Computed values

According to r2SCAN+rVV10, rhombohedral BaGe7P12 (R-3, no. 148) has a calculated bandgap energy of 1.28 eV. Experimentally, it has a band gap of 1.6 eV (powder, diffuse reflectance).

According to HSE06, monoclinic K2Tl4(CO3)3 (Cm, no. 8) has a calculated bandgap energy of 4.39 eV.

At the HSEsol level, monoclinic BeB2S4 (Pc, no. 7) shows a calculated bandgap energy of 3.57 eV.

According to r2SCAN+D4, tetragonal Li2AlTaO5 (P4/nmm, no. 129) has a calculated bandgap energy of 4.79 eV.

At the HSE06 with spin-orbit coupling level, Rb2Te2 (Pbam) shows a calculated bandgap energy of 1.59 eV.

At the r2SCAN+rVV10 level, orthorhombic HF (Cmcm, no. 63) shows a calculated bandgap energy of 8.15 eV.

According to r2SCAN+U, tetragonal CoAsO4 (I-4, no. 82) has a calculated bandgap energy of 1.84 eV.

According to HSE06, monoclinic CsPbTaO4 (Cm, no. 8) has a calculated bandgap energy of 3.75 eV.

At the HSE06 level, Li5PrO4 (I-4) (remark: 4f levels left out) shows a calculated bandgap energy of 4.06 eV.

At the evGW0 level, α-AlPO4 shows a calculated bandgap energy of 10.10 eV. Measurements on AlPO4 (phase not stated) find an optical gap of 8.1 eV.

At the HSE06 level, tetragonal CsInP2 (P-42_1m, no. 113) shows a calculated bandgap energy of 2.12 eV.

At the GW (G0W0 from r2SCAN) level, tetragonal La2SnSe4 (I-42d, no. 122) (start: r²SCAN) shows a calculated bandgap energy of 2.18 eV.

At the PBE level, L21 Pd2HfAl shows a calculated bandgap energy of 0.00 eV. Experiment gives it a band gap of 0 eV (L2_1, a metal, no gap).

According to HSE06, orthorhombic Ba(OH)2·H2O (Pmc2_1, no. 26) has a calculated bandgap energy of 6.16 eV.

According to DD-r2SCANH with spin-orbit coupling, cubic Rb2KAlF6 (Fm-3m, no. 225) has a calculated bandgap energy of 12.65 eV.

According to PBE, Cr3Si-type V3Pt has a calculated bandgap energy of 0.00 eV. In experiments on it, the band gap is 0 eV (a metal, no gap).